DFT results

[vdW-DF3-opt2] monoclinic Cs₂N₂Cl (space group #12): volume per atom = 31 Å^3/atom
[HSE06] In6Se7 (space group P21/m): volume per atom = 26 Å^3/atom [measured: In6Se7 (P21): volume = 25.55 Å³/atom (diffraction)]
[HSE06] FeSi-type RuSi: volume per atom = 13 Å^3/atom
[r2SCAN] tetragonal Ca₂Sr₂Sb₂O (space group #139): volume per atom = 28 Å^3/atom
[r2SCAN] monoclinic HgAg₂GeTe₂Se₂ (space group #5): volume per atom = 29 Å^3/atom
[r²SCAN+rVV10] orthorhombic AlOF (space group #62): volume per atom = 10 Å^3/atom
[HSE06] tetragonal GaSr₃SbO₇ (space group #107): volume per atom = 14 Å^3/atom
[r2SCAN] Sc5TaC4 (space group C2/m): volume per atom = 15 Å^3/atom
[r²SCAN+rVV10] tetragonal HgY₅Te₄ (space group #87): volume per atom = 29 Å^3/atom
[r2SCAN] Li2BaPb3 (space group P6/mmm): volume per atom = 29 Å^3/atom
[rev-vdW-DF2] rhombohedral Cs₂SrC₂O₆ (space group #166): volume per atom = 17 Å^3/atom
[HSEsol] Mg5Te4S (space group I-4m2): volume per atom = 31 Å^3/atom
[B3LYP] trigonal Zr₂PbO₆ (space group #162): volume per atom = 13 Å^3/atom
[r2SCAN] monoclinic RaSi₂O₅ (space group #15): volume per atom = 16 Å^3/atom
[r²SCANh] GaAsO4 (space group C2221): volume per atom = 15 Å^3/atom [measured: GaAsO4 (P3121): volume = 13.61 Å³/atom (173 K, diffraction)]
[HSE06] tetragonal MnKF₄ (space group #123): volume per atom = 16 Å^3/atom [measured: MnKF4 (P21/c): volume = 14.15 Å³/atom (293 K, diffraction)]